According to optB88-vdW, AsP3 (space group Cm) (remark: doubtful: it includes the strain energy of another functional's geometry) has a formation energy of 0.04 eV/atom.

According to HSE06@PBE, CsCl-type CsBr (space group Pm3̄m, #221) (at 2 GPa) has a computed smallest valence-to-conduction band gap at the same k-point of 5.924 eV. In the lab, CsBr (Pm-3m) at ambient pressure shows a band gap of 7.3 eV.

According to DFT (PBE), Sc₄Te (space group P4̄2₁c, #114) has a computed E_gap of 0.00 eV.

At the DFT (PBE) level, HfIr₃Rh₃As₄ (space group Amm2, #38) (biaxial ε∥ = -2%, (100) plane) shows a volume of 15.7 Å^3/atom.

At the DFT (PBEsol) level, La₂Ru₃Fe₃Si₄ (space group P2/m, #10) (under uniaxial strain of -1.5% in the [010] direction) shows a volume of 15.3 Å^3/atom.

At the PET-OMat-S (machine-learned potential) level, cubic BaNbO₃ shows a volume of 14.3 Å^3/atom. Experimentally, BaNbO3 (Pm-3m) has a volume of 13.18 Å³/atom (diffraction).

According to DFT (PBEsol), chalcopyrite ZnSiAs₂ (space group I4̄2d, #122) (biaxial ε∥ = -2%, (100) plane) has a lowest zone-centre optic mode frequency (negative when imaginary) of 67.66 cm^-1.

At the r2SCAN meta-GGA level, PtGe₃Se₃Te (space group P4/mmm, #123) shows a DOS within ~0.2 eV of EF of 0.267 states/eV per atom.

At the DFT (PBEsol) level, RuCo2Si6 (space group P-3m1) (at 5 GPa) shows a computed E_gap of 0.00 eV.

At the DFT-LDA level, RhCo₃ (space group Cmmm, #65) (biaxial ε∥ = +1.6%, (010) plane) shows a DOS within ~0.2 eV of EF of 1.403 states/eV per atom, a near-EF spin polarization of -50.30 % and a highest spin magnetic moment among all atomic sites of 1.834 Bohr magnetons.

At the DFT-LDA level, ordered Ga₁.₅Al₀.₅O₃ (space group Cm, #8) (biaxial ε∥ = +1.5%, (001) plane) shows a volume of 10.2 Å^3/atom.

At the DFT-LDA level, CsCr₂O₆ (space group Fd3̄m, #227) (fixed CsMo₂O₆ cell) shows a magnetization M of 0.09 μB per atom.

At the DFT (PBEsol) level, Zn₃InAlO₆ (space group R3m, #160) (remark: doubtful: the gap is so narrow that the bands may be inverted) shows a me* of 0.14 mₑ.

According to DFT-LDA, Hf₂TiVN₄ (space group Cmmm, #65) (biaxial ε∥ = +1%, (001) plane) has a magnetization M of 0.10 μB per atom.

At the DFT (PBE) level, BiGaAsSb (space group R3m, #160) shows a volume of 26.2 Å^3/atom.

According to SevenNet-l3i5 (machine-learned potential), ordered In₁.₅Al₀.₅O₃ (space group R3, #146) has a volume of 12.0 Å^3/atom.

At the PBE+D3(BJ) level, CuInI₄ (space group R3̄m, #166) (biaxial ε∥ = +1.5%, (0001) plane) shows a computed E_gap of 0.00 eV.

According to HSE06 hybrid DFT, Mo₂WSe₉ (space group P3̄m1, #164) has a computed E_gap of 0.00 eV.

At the HSE06@PBE level, MgZn₂O₃ (space group Cmc2₁, #36) (biaxial ε∥ = +3%, (001) plane) shows a computed E_gap of 3.05 eV. In experiments on MgZn2O3 (alloy, P63mc), the band gap is 3.99 eV (film, optical transmission).

At the r2SCAN meta-GGA level, MgH₂SeO₅ (space group C2/c, #15) (fixed MgH₂SO₅ cell) shows a computed smallest valence-to-conduction band gap at the same k-point of 4.798 eV.

According to r2SCAN meta-GGA, M-YTaO₄ (remark: doubtful: it includes the strain energy of another functional's geometry) has an energy relative to the P4̄m2 phase of -237.6 meV atom⁻¹.

According to PBE+U, half-Heusler ErNiSb has a highest spin magnetic moment among all atomic sites of 3.012 Bohr magnetons.

According to DFT (PBEsol), GeSi₅C₆ (space group P3m1, #156) has a volume of 10.6 Å^3/atom.

At the RPBE level, zinc-blende GaAs (space group F4̄3m, #216) (biaxial ε∥ = -0.75%, (001) plane) shows a strain energy per atom of 0.909 meV atom⁻¹ and an average in-plane stress (tensile positive) of -0.763 GPa.

At the r2SCAN meta-GGA level, fluorite-type SnO2 (space group Fm-3m) shows a modulus of rigidity (Hill average) of 66.88 GPa, a VRH Young's modulus of 182.6 GPa, a C11 of 553.1 GPa, a C12 of 62.50 GPa and a C44 of 16.22 GPa. In the lab, SnO2 (P42/mnm) shows a shear modulus of 101.8 GPa (single crystal, average of measured elastic constants) and a Young's modulus of 230 GPa (typical, dense ceramic).

According to DFT (PBEsol), Si₂GeO₆ (space group C2, #5) has a mass density of 3.183 g/cm^3, a mean distance to the closest neighbouring atom of 1.635 Å, a unit-cell edge length a of 8.657 Å, a b-axis length of 4.924 Å, a lattice parameter c of 5.502 Å and a ∠(a, c) of the conventional cell of 90.66 deg.

At the DFT (PBEsol) level, WPtTe₄ (space group P3̄m1, #164) shows a mass density of 9.838 g/cm^3, a mean distance to the closest neighbouring atom of 2.705 Å, a unit-cell edge length a of 3.848 Å, a lattice parameter c of 11.71 Å and a mean W-site bond distance (CN = 6) of 2.759 Å.

According to r2SCAN meta-GGA, Ga4As3N (space group P-43m) (remark: doubtful) has a DOS within ~0.2 eV of EF of 0.046 states/eV per atom.

At the PBE+D3(BJ) level, ordered W₀.₅Mo₀.₅O₂ (space group P6̄m2, #187) shows a computed smallest valence-to-conduction band gap at the same k-point of 1.286 eV.

At the DFT (PBEsol) level, zinc-blende GaSb (space group F-43m) (+1.5% biaxial strain in the (001) plane) shows a volume of 29.0 Å^3/atom.

At the SevenNet-0 (machine-learned potential) level, hexagonal WC (+2.4% shear deformation between [11̄00] and [112̄0]) (remark: without LO-TO splitting) shows a highest phonon wavenumber at q = 0 (without LO–TO splitting) of 469 cm^-1.

According to rev-vdW-DF2, Zn₂Sb₂O₅ (space group P3̄m1, #164) (fixed Cd₂Sb₂O₅ cell) (remark: doubtful) has a DOS within ~0.2 eV of EF of 0.045 states/eV per atom.